DFT results

1. In5AlP4As2 (space group No. 156): r2SCAN50 volume 24.9 Å³ per atom
2. alpha-PbO2-type MgF2: PET-MAD-S 1.6+D3(BJ) (machine-learned potential) volume 10.5 Å³ per atom [experiment: MgF2 (P42/mnm): volume = 10.87 Å³/atom (diffraction)]
3. CoZn (space group No. 221): AM05 (remark: without LO-TO splitting) highest zone-center phonon frequency 300 cm⁻¹
4. NaZnSH (space group No. 166): PBEsol calculated smallest direct gap 2.651 eV
5. FeScF6 (space group No. 148), constrained to the FeAuF6 lattice: LDA largest spin moment on one atom 4.138 μB
6. BaIn2P2 (space group No. 166): HSE06 (remark: doubtful: it includes the strain energy of another functional's geometry) formation energy -0.70 eV per atom
7. RbCa3ZnPAs2 (space group No. 25): PBEsol+D3(BJ)+U mean electron effective mass 0.27 electron masses
8. ordered Hf0.5Ti1.5Al (space group No. 164): LDA (remark: doubtful: it includes the strain energy of another functional's geometry) formation energy -0.32 eV per atom
9. Hf2InC MAX phase (space group P63/mmc): r²SCAN density 11.41 g/cm³, mean distance to the nearest neighbour 2.484 Å, lattice constant a 3.315 Å, lattice constant c 14.79 Å, mean distance from the In site to its 12 nearest neighbours 3.225 Å [experiment: density = 11.57 g/cm³ (theoretical density from lattice parameters), a = 3.31 Å (powder, X-ray diffraction)]
10. In2Ga2N3Sb (space group R3m), at 16 GPa: HSE12 volume 15.1 Å³ per atom
11. Al5P4Sb (space group R3m): r²SCAN volume 22.1 Å³ per atom
12. ordered In0.75Al0.25P0.75Sb0.25 (space group No. 25): PBEsol (remark: without LO-TO splitting) highest zone-center phonon frequency 391 cm⁻¹
13. ZrPtCoZn (space group No. 119): r²SCAN volume 15.4 Å³ per atom
14. HgV2O6 (space group C2/m): RS-DDH calculated band gap 4.25 eV
15. GaNbO4 (space group No. 12): HSE06 calculated band gap 5.13 eV
16. ordered Mg0.2Zn0.8S0.8Se0.2 (space group No. 160), constrained to the CdZn4S4Se lattice: r²SCAN calculated band gap 2.25 eV